First-principles data

When unstrained AgInO2 (R-3m) is measured, the volume is 14.63 Å³/atom (diffraction). When delafossite AgInO2 (R-3m) (-3% uniaxial strain along [11-20]) is calculated with DFT-HSE06, the atomic volume is 15 A^3/atom. In experiments on CoS (P63/mmc), the volume is 12.66 Å³/atom (diffraction). When CoS (P4/nmm) is calculated with r2SCAN+D3(BJ), the atomic volume is 16 A^3/atom. When Ba4Cu (Pm-3m) is calculated with SG4, the atomic volume is 52 A^3/atom. We ran DFT-r2SCAN on Cu₅Ga (#65) (under biaxial strain of +2% in the (001) plane) and found that its atomic volume is 12 A^3/atom. Experiment gives NbS (P63/mmc) a volume of 15.42 Å³/atom (diffraction). When NiAs-type NbS (#194) is calculated with rSCAN, the atomic volume is 15 A^3/atom. When Ti₃Mo₃RhCu (#146) is calculated with HSE12, the atomic volume is 15 A^3/atom. When B₃N₂Sb (#156) is calculated with MACE-MPA-0 (machine-learned potential), the atomic volume is 10 A^3/atom. When ZnInGa₃ (#8) is calculated with DFT-r2SCAN, the atomic volume is 19 A^3/atom.